DFT results

cubic perovskite BTO (+2.4% (001) biaxial strain) was studied in rigid-ion Morse (force field), where its mean atomic volume equals 13.1 Å3/atom. When unstrained BaTiO3 (Pm-3m) is measured, the volume is 13.14 Å³/atom (298 K, diffraction). CuAl2 (P-3m1) (-2% (0001) biaxial strain) was studied in PET-OMat-S (machine-learned potential), where its E(ε) − E(0) equals 5.927 meV/atom and its average in-plane stress (σxx + σyy)/2 (tensile > 0) equals -3.039 GPa. V2TmF11 (I4/mcm) was studied in PBE+U, where its lattice parameter a equals 8.593 angstrom and its cell length c equals 10.20 angstrom. Within GW (G0W0@PBE), anatase titania ([001] axis strained uniaxially by -2%) is found to have a calculated energy band gap of 3.53 eV. When unstrained TiO2 (anatase, I41/amd) is measured, the band gap is 3.2 eV (bulk value). Within DFT-PBEsol, PbSb2O6-type SrSb2O6 (P-31m) (-3% uniaxial strain along [0001]) is found to have a lattice parameter a of 5.331 angstrom, a cell length c of 5.218 angstrom, a calculated density of 5.523 g/cc, a mean nearest-neighbour distance of 2.062 angstrom, a minimum first-shell distance around O of 2.006 angstrom and a distance from oxygen to the furthest atom in its first coordination sphere of 2.006 angstrom. In experiments on unstrained SrSb2O6 (P-31m), a = 5.272, c = 5.366 Å (294 K, diffraction). Within DFT-PBE, Mo3Ta3N4 (P4mm) ([110] axis strained uniaxially by +1%) is found to have an average transverse strain of -0.222 %. AlGa3N3Sb (Pmm2) was studied in rSCAN, where its DOS near EF (about ±0.2 eV) equals 0.163 states/eV per atom. 2H-SiC (P63mc) (+1.5% biaxial strain in the (0001) plane, other dimensions held) was studied in DFT-PBE (remark: without LO-TO splitting), where its top zone-centre optical mode equals 812 1/cm. Measurements on unstrained SiC (3C (zinc blende), F-43m) find a highest zone-centre phonon of 797.5 cm⁻¹ (292 K, FTIR reflectance). Within DFT (LDA), NbZrBaNaO6 (F-43m) is found to have a calculated min. direct gap of 2.315 eV. CoFe2Mn2 (Cm) ((001)-plane biaxial strain: +3.6%, cell clamped out of plane) was studied in DFT-PBEsol (remark: doubtful), where its magnetic moment per atom equals 0.33 μB/atom. Within SevenNet-l3i5 (machine-learned potential), SnAuNi2 (Fm-3m) is found to have a formation enthalpy of -0.11 eV/atom. Within PET-MAD-S 1.6 (machine-learned potential), ZrSi5Ge6 (P3m1) is found to have a mean atomic volume of 22.5 Å3/atom.